Simulation summary

Q: What does hybrid DFT (HSE06) give for Cs2Ag2PuSe4 (space group C2/m)?
A: The theoretical band-gap energy is 0.7 eV.

Task: estimate the DFT (r2SCAN) result for orthorhombic ErGeRu (space group Pnma).
Answer: imaginary part of the interband dielectric function at 3 eV 14 and imaginary part of the interband dielectric function at 5 eV 9.3

Q: What does DFT (r2SCAN) give for tetragonal AgB2Ir2 (space group I4/mmm)?
A: The imaginary part of the interband dielectric function at 0.5 eV is 20, the imaginary part of the interband dielectric function at 0.75 eV is 10, the imaginary part of the interband dielectric function at 1 eV is 18, the imaginary part of the interband dielectric function at 1.25 eV is 22, the imaginary part of the interband dielectric function at 1.5 eV is 23 and the imaginary part of the interband dielectric function at 2 eV is 28.

Task: estimate the DFT (r2SCAN) result for tetragonal AgCuGa (space group P4/nmm).
Answer: 3d-projected local density of states at the Fermi level per eV per copper atom 0.081, 4d-projected local density of states at the Fermi level per eV per silver atom 0.046, 4s-projected local density of states at the Fermi level per eV per gallium atom 0.097 and 4p-projected local density of states at the Fermi level per eV per gallium atom 0.31

Task: estimate the DFT (r2SCAN) result for monoclinic BiGe2Pd8 (space group C2/m).
Answer: electric field gradient Vzz at Ge -2.93 ×10²¹ V/m², Ge-site field-gradient asymmetry parameter 0.78, abs(CQ) for Ge 13.9 MHz, highest NQR transition frequency for Ge 2.20 MHz, electric field gradient Vzz at Bi -32.1 ×10²¹ V/m² and Bi-site field-gradient asymmetry parameter 0.43

Task: estimate the r2SCAN+rVV10 result for trigonal La2Se3Y (space group P-3m1).
Answer: La 5d PDOS per atom integrated over occupied states 2.2, La 4f PDOS per atom integrated over occupied states 0.2, lanthanum 4f band centre (filled states only, Fermi level at zero) -2.19 eV, Y 4d PDOS per atom integrated over occupied states 2.1, Se 4p PDOS per atom integrated over occupied states 4.5 and selenium 4p band centre (filled states only, Fermi level at zero) -4.71 eV

Task: estimate the DFT (r2SCAN) result for monoclinic KO6Te2 (space group C2/m).
Answer: K 3p PDOS per atom integrated over occupied states 6.0, occupied K 3p band center relative to the valence band maximum -11.78 eV, Te 5s PDOS per atom integrated over occupied states 0.9, occupied Te 5s band center relative to the valence band maximum -9.82 eV, Te 5p PDOS per atom integrated over occupied states 1.4 and occupied Te 5p band center relative to the valence band maximum -6.03 eV

Task: estimate the DFT (r2SCAN) result for Na2NbPN4 (space group I-4).
Answer: hole effective mass in the ab plane 2.2 m_0 and c-axis hole effective mass 2.0 m_0

Task: estimate the r2SCAN+rVV10 result for orthorhombic Cl5InNa2Sn (space group Cmc21).
Answer: avg. Bader charge (Na) 0.89 e, avg. Bader charge (In) 0.78 e, avg. Bader charge (Sn) 1.32 e and avg. Bader charge (Cl) -0.77 e

Task: estimate the DFT (r2SCAN) result for ZrPd5Sn (space group P4/mmm).
Answer: theoretical energy gap including spin-orbit interaction 0.00 eV

Q: What does DFT (r2SCAN) give for orthorhombic AlNi5Sc6 (space group Cmmm)?
A: The imaginary part of the interband dielectric function at 0.5 eV is 53, the imaginary part of the interband dielectric function at 0.75 eV is 32, the imaginary part of the interband dielectric function at 1 eV is 16, the imaginary part of the interband dielectric function at 1.25 eV is 11, the imaginary part of the interband dielectric function at 1.5 eV is 7.4 and the imaginary part of the interband dielectric function at 2 eV is 8.6.

Task: estimate the r2SCAN+U+rVV10 result for orthorhombic Br4CoRb2 (space group Pnma).
Answer: volume 34 A^3/atom
Experiment gives it a volume of 35.46 Å³/atom (293 K, diffraction).